formula, symmetry, case, experimental value, functional, remark, result
B3 BeS, -, -, formation enthalpy -234.3 kJ/mol (298 K), vdW-DF-cx, -, E_form -1.16 eV atom⁻¹
orthorhombic TbMnO3, -, -, "a = 5.293, b = 5.838, c = 7.403 Å (orthorhombic distorted perovskite, 300 K, Pbnm setting, diffraction, on the paper's own axes)", r2SCAN+U, -, a-axis length 5.845 Å; lattice constant b 7.403 Å; c 5.287 Å
BiPS4, Ibca, -, -, B3LYP, -, theoretical E_g (direct) 2.98 eV
LaSbS2Br2, No. 14, -, -, PBEsol, -, a-axis length 8.713 Å; lattice constant b 9.164 Å; c 16.928 Å; unit-cell angle β 104.43 degrees
Na2ZnGe2Se6, No. 140, cell and ions relaxed in r2SCAN+rVV10, Na2ZnGe2Se6 (tetragonal): band gap 2.36 eV, G0W0@r2SCAN, -, theoretical electronic band gap 2.77 eV
CoNb2O6, Pbcn, -, -, HSE06+D3, "D3 may have made this false; of the electrons alone, at long wavelengths", n 2.22; birefringence 0.116
NbIr, No. 123, -, -, PBE0, -, E_form -0.67 eV atom⁻¹
CeCo3B2, P6/mmm, -, volume 11.23 Å³/atom (diffraction), B3LYP, -, volume 11.7 A^3/atom
dwornikite (NiSO4·H2O), -, -, -, optB88-vdW, -, E_form -1.20 eV atom⁻¹
alpha-CoI2, -, r2SCAN+U+rVV10 relaxed structure, -, PBE0, -, theoretical electronic band gap 3.42 eV
NaCl-type LiI, -, -, band gap 5.9 eV, PBE0, -, theoretical electronic band gap 5.98 eV
trigonal Cs3Sb2Cl9, No. 150, -, "Cs3Sb2Cl9 (orthorhombic beta phase, Pnma): optical gap 2.98 eV (UV-vis diffuse reflectance)", rev-vdW-DF2, -, theoretical E_g (direct) 2.31 eV